Calculations on YCI (#12) with PBE+D3(BJ) yield an average volume per atom of 24 Å^3/atom. Measurements on it find a volume of 24.03 Å³/atom (diffraction). With GGA-PBE, we obtain for Be3ZnSTe2Se (#8) an average volume per atom of 21 Å^3/atom. Calculations on ordered NaSbTe0.5Se1.5 (#6) with DFT-LDA yield an average volume per atom of 26 Å^3/atom. Calculations on ordered Hf0.25Zr0.5Ti0.25O2 (#21) with LDA+U yield an average volume per atom of 13 Å^3/atom. With PET-MAD-S 1.6 (machine-learned potential), we obtain for CaMgF4 (#123) an average volume per atom of 12 Å^3/atom. With PET-OMAD-S (machine-learned potential), we obtain for EuGe2-type CaSi2 (#164) an average volume per atom of 21 Å^3/atom. Experimentally, it has a volume of 22.25 Å³/atom (diffraction). With GGA-PBEsol, we obtain for ordered CdSe0.25S0.25Te0.5 (#6) an average volume per atom of 30 Å^3/atom. Calculations on galena (PbS) with GGA-PBE yield an average volume per atom of 27 Å^3/atom. When it is measured, the volume is 26.06 Å³/atom (250 K, diffraction). With PET-MAD-S 1.6+D3(BJ) (machine-learned potential), we obtain for Ge2Hf3SiN8 (#6) an average volume per atom of 14 Å^3/atom. Calculations on TiPt2S2Se4 (Cm) with r²SCAN+D3(BJ) yield an average volume per atom of 21 Å^3/atom. Calculations on La2Y2N3F3 (#6) with PET-MAD-S 1.6 (machine-learned potential) yield an average volume per atom of 17 Å^3/atom. Calculations on Ga3Sc2AlP3N3 (Cm) with GGA-PBEsol yield an average volume per atom of 16 Å^3/atom.